DFT results

1. La6AlTe2 (P-62m): r²SCAN cell parameter a 8.745 Å, lattice parameter c 4.423 Å, mass density 6.324 g/cm3, average nearest-neighbor distance 3.263 Å, minimum distance between any two atoms 3.098 Å
2. bismuth oxide (BiO₂) (C2/c): sX-LDA calculated largest spacing between adjacent energy levels near the Fermi level 2.161 eV, calculated energy gap between occupied and unoccupied states 2.161 eV [measured: optical gap = 2.0 eV (at an unstated temperature)]
3. GeSb₂Te₄ (R-3m), iodine substitutional on tellurium (I(Te)) (next to 3 Ge and 3 Te), under +1.5% of biaxial strain in the (0001) plane (on the ordered crystal's own axes), 6.25% I: r²SCAN D(E) averaged from about 0.4 eV below to about 0.4 eV above E_F 0.399 states/eV per atom
4. Gd2S3 (Pnma): r²SCAN calculated bandgap energy 0.74 eV [measured: Gd2S3 (phase not stated): band gap = 2.55 eV]
5. Cd4MgZnS6 (P1): GGA-PBEsol directionally averaged hole effective mass (harmonic mean) 0.356 m_e, enthalpy of mixing ΔH_mix from the Cc end members Cd₂MgS₃ and Cd₂ZnS₃ 1.711 meV per atom
6. Rb₂TeSe₂ (Cmc2₁): GGA-PBEsol shear sound speed (polycrystalline) 1.629 km s⁻¹, Debye characteristic temperature from elastic data 167.4 K
7. sodium indium oxide (Na₅InO₄) (Pmmn): r2SCAN+rVV10 calculated bandgap energy 2.27 eV
8. Sr2Zr3O8 (C2/m): HSE06 VRH shear modulus G 50.36 GPa, Young's modulus E in the Hill approximation 131.9 GPa, Hill-averaged Poisson ratio 0.310, polycrystalline P-wave velocity 6.162 km s⁻¹, shear sound speed (polycrystalline) 3.236 km s⁻¹, Debye characteristic temperature from elastic data 433.8 K
9. magnesium zinc tin oxide (MgZn₃Sn₂O₈) (C2/m), neutral vacancy on the tin sublattice (V(Sn)), 28-atom cell: PBEsol+SOC net spin magnetization integrated over the cell 4 Bohr magnetons, maximum local spin moment 0.638 Bohr magnetons, maximum absolute m_orb over all atomic sites 0.007 Bohr magnetons
10. intermetallic Co₂Pd₃Pt₅Cu₆ (P1): r²SCAN calculated bandgap energy 0.00 eV
11. Hf₈C₂N₃(110) slab (C2/m), 11.0 Å film: HSE06 WF 3.05 eV
12. intermetallic Mg₆InGa₅ (C2/m): GGA-PBEsol lowest zone-center optical phonon frequency (negative if imaginary) 43.50 cm^-1
13. intermetallic Fe₂CoNi₃(010) slab (Cmmm), 20.9 Å film: r2SCAN+rVV10 surface formation energy 2.92 J/m2
14. intermetallic CsRb₃Au₄ (R-3m): HISS calculated bandgap energy 0.65 eV
15. NaSbS₂, (001)-oriented film, about 11 Å thick: r²SCAN ionisation energy 4.71 eV
16. yttrium scandium indium nitride (YSc₄InN₆) (P3m1), cadmium substitutional on scandium (Cd(Sc)) (site 3 of 4), 1 in 12: LDA (remark: doubtful: it includes the strain energy of another functional's geometry) substitution energy 6.29 eV